| crystal | symmetry | system | theory | result | lab value |
|---|---|---|---|---|---|
| Zr2Hf3N5 | C2/m | -1% uniaxial strain along [100] | r2SCAN | length of lattice vector a 10.55 angstrom; b 3.217 angstrom; lattice constant c 7.896 angstrom; mass density 11.20 g/cm^3; mean nearest-neighbor separation 2.241 angstrom; shortest N nearest-neighbour distance 2.212 angstrom | - |
| cubic perovskite CdCsF3 | Pm-3m | - | PBEsol | length of lattice vector a 4.457 angstrom; mass density 5.669 g/cm^3; mean nearest-neighbor separation 2.413 angstrom; shortest Cs nearest-neighbour distance 3.152 angstrom; longest Cs–neighbour distance in the first coordination sphere 3.152 angstrom | a = 4.467 Å (cubic perovskite, 300 K, synchrotron powder x-ray diffraction), density = 5.639 g/cm³ (perovskite (cubic), 298 K, X-ray) |
| SnInLi2 | Fm-3m | at 2 GPa | PBEsol | length of lattice vector a 6.626 angstrom; mass density 5.648 g/cm^3; mean nearest-neighbor separation 2.869 angstrom | - |
| TiRuPt2Si4 | Pm | at 12 GPa | PBE | length of lattice vector a 5.618 angstrom; b 3.126 angstrom; lattice constant c 6.397 angstrom; mass density 9.628 g/cm^3; mean nearest-neighbor separation 2.431 angstrom; average of the 10 shortest interatomic distances from the Ti site 2.677 angstrom | - |
| AlAuNi3 | P2_13 | - | PBE | length of lattice vector a 6.409 angstrom | - |
| AgLaOTe | P3m1 | - | PBE | length of lattice vector a 4.299 angstrom; lattice constant c 6.597 angstrom; mass density 6.139 g/cm^3; mean nearest-neighbor separation 2.477 angstrom | - |
| GaInSTe | Fmmm | - | r2SCAN | length of lattice vector a 6.952 angstrom; b 11.04 angstrom; lattice constant c 11.60 angstrom; mass density 5.137 g/cm^3; mean nearest-neighbor separation 2.792 angstrom; shortest Ga nearest-neighbour distance 3.350 angstrom | - |
| AgNi | P-6m2 | - | LDA | length of lattice vector a 2.657 angstrom; lattice constant c 4.304 angstrom; mass density 10.51 g/cm^3; mean nearest-neighbor separation 2.643 angstrom | - |
| MoW | Cmmm | +0.8% uniaxial strain along [001] | PBE | length of lattice vector a 3.167 angstrom; b 4.476 angstrom; lattice constant c 4.518 angstrom; mass density 14.51 g/cm^3; mean nearest-neighbor separation 2.742 angstrom; shortest Mo nearest-neighbour distance 2.742 angstrom | - |
| Ru2Mo2CN3 | P3m1 | at 4 GPa | r2SCAN | length of lattice vector a 2.889 angstrom; lattice constant c 11.33 angstrom; mass density 9.084 g/cm^3; mean nearest-neighbor separation 2.043 angstrom; shortest C nearest-neighbour distance 2.041 angstrom; longest C–neighbour distance in the first coordination sphere 2.267 angstrom | - |
| ZrHfS4 | P-3m1 | +1.5% biaxial strain in the (0001) plane | PBE+D3(BJ) | length of lattice vector a 3.670 angstrom; lattice constant c 11.40 angstrom; mass density 4.969 g/cm^3; mean nearest-neighbor separation 2.558 angstrom; shortest Zr nearest-neighbour distance 2.564 angstrom; longest Zr–neighbour distance in the first coordination sphere 2.564 angstrom | - |
| Ba2YNbO6 | Fm-3m | - | PBEsol | length of lattice vector a 8.423 angstrom; mass density 6.140 g/cm^3; mean nearest-neighbor separation 2.211 angstrom | a = 8.432 Å (diffraction), density = 6.11 g/cm³ |
| MoVN2 | P4/mmm | - | PBEsol | length of lattice vector a 2.974 angstrom; lattice constant c 4.189 angstrom; mass density 7.839 g/cm^3; mean nearest-neighbor separation 2.094 angstrom; shortest Mo nearest-neighbour distance 2.094 angstrom; longest Mo–neighbour distance in the first coordination sphere 2.103 angstrom | - |
| FeNi3 | C2/m | - | PBEsol | length of lattice vector a 8.171 angstrom; b 2.459 angstrom; lattice constant c 4.278 angstrom; mass density 9.098 g/cm^3; mean nearest-neighbor separation 2.458 angstrom; lattice parameter β (conventional cell) 99.95 deg | - |
| orthorhombic PdTi martensite | - | +3% uniaxial strain along [010] | PBE | length of lattice vector a 4.539 angstrom; b 2.883 angstrom; lattice constant c 4.864 angstrom; mass density 8.049 g/cm^3; mean nearest-neighbor separation 2.736 angstrom; shortest Pd nearest-neighbour distance 2.736 angstrom | PdTi (Pmma): a = 4.55 Å (powder, X-ray diffraction, on the paper's own axes) |
| Ge4SSe3 | Pm | -2% biaxial strain in the (001) plane | rev-vdW-DF2 | length of lattice vector a 4.285 angstrom; b 3.765 angstrom; lattice constant c 11.00 angstrom; mass density 5.234 g/cm^3; mean nearest-neighbor separation 2.533 angstrom; shortest Ge nearest-neighbour distance 2.440 angstrom | - |
| LiInO | P4/mmm | +4.5% biaxial strain in the (110) plane | PBEsol | length of lattice vector a 2.983 angstrom; lattice constant c 4.662 angstrom; mass density 5.538 g/cm^3; mean nearest-neighbor separation 2.117 angstrom; shortest In nearest-neighbour distance 2.331 angstrom; longest In–neighbour distance in the first coordination sphere 2.331 angstrom | - |
| VNb2Ta3N6 | P-6 | -0.5% uniaxial strain along [0001] | PBE | length of lattice vector a 5.199 angstrom; lattice constant c 5.731 angstrom; mass density 10.69 g/cm^3; mean nearest-neighbor separation 2.075 angstrom; shortest N nearest-neighbour distance 2.038 angstrom; longest N–neighbour distance in the first coordination sphere 2.172 angstrom | - |
| GaPt8Lu2Sb | R3m | at 10 GPa | PBEsol | length of lattice vector a 5.206 angstrom; lattice constant c 25.64 angstrom; mass density 17.40 g/cm^3; mean nearest-neighbor separation 2.701 angstrom; shortest Ga nearest-neighbour distance 2.789 angstrom; longest Ga–neighbour distance in the first coordination sphere 2.789 angstrom | - |
| SnPbPAs | R3m | - | rev-vdW-DF2 | length of lattice vector a 4.089 angstrom; lattice constant c 26.79 angstrom; mass density 5.545 g/cm^3; mean nearest-neighbor separation 2.649 angstrom | - |
| InAg4 | P-6m2 | +3.6% biaxial strain in the (0001) plane | PBEsol | length of lattice vector a 3.095 angstrom; lattice constant c 22.49 angstrom; mass density 9.726 g/cm^3; mean nearest-neighbor separation 2.861 angstrom; shortest Ag nearest-neighbour distance 2.829 angstrom; longest Ag–neighbour distance in the first coordination sphere 3.095 angstrom | - |
| SnTi2WS8 | C2/m | -2% uniaxial strain along [001] | PBE | length of lattice vector a 11.75 angstrom; b 6.929 angstrom; lattice constant c 7.298 angstrom; mass density 4.291 g/cm^3; mean nearest-neighbor separation 2.434 angstrom; shortest Ti nearest-neighbour distance 2.427 angstrom | - |
| Cu | Fm-3m | - | PBEsol | length of lattice vector a 3.555 angstrom; mass density 9.392 g/cm^3; mean nearest-neighbor separation 2.514 angstrom | a = 3.615 Å (face-centered cubic, 300 K), density = 8.96 g/cm³ (fc cubic, 293 K) |
| CrNb2Hf2N5 | R3m | -4.5% biaxial strain in the (0001) plane | PBEsol | length of lattice vector a 2.971 angstrom; lattice constant c 38.97 angstrom; mass density 11.12 g/cm^3; mean nearest-neighbor separation 2.134 angstrom; shortest Hf nearest-neighbour distance 2.169 angstrom; longest Hf–neighbour distance in the first coordination sphere 2.178 angstrom | - |